Calculated properties

* Li2BiF5 (I4/m): LDA (remark: doubtful: the cell may not be fully relaxed) minimum optical phonon frequency ω$_{min}$ at the Γ point (imaginary modes negative) -115.3 cm-1
* In3GaO6 (R32), R32 order with 38% unlike pairs: SevenNet-l3i5 (machine-learned potential) energy relative to the ordered R3 structure 0.866 meV/atom
* hexagonal germanium dioxide: SevenNet-0 (machine-learned potential) ΔE$_f$ -1.67 eV per atom [experimental value: formation enthalpy = -550 kJ/mol, or -1.9 eV/atom (298 K, thermochemical tables)]
* InBNP (P3m1), at 5 GPa: PET-OMAD-S+D3(BJ) (machine-learned potential) incompressibility 163 GPa
* Ru$_3$Nb$_3$CN$_5$ (No. 99): PET-OMat-S (machine-learned potential) (remark: without LO-TO splitting) highest Γ-point phonon frequency 667 cm-1
* HfZr$_2$O$_6$ (No. 71), at a pressure of 16 GPa: PBEsol m$_e$* 0.73 m₀
* LaYAl$_2$O$_6$ (No. 121): PBEsol unit-cell edge length a 5.267 Å, unit-cell parameter c 7.556 Å, crystal density 5.986 g/cm^3, average nearest-neighbor distance 1.997 Å, min. Y–1NN distance 2.322 Å, longest Y–X distance (X = first-shell neighbor) 2.322 Å
* La$_2$YLuO$_6$ (No. 156), -0.5% [0001] uniaxial strain: AM05 m$_e$* 1.04 m₀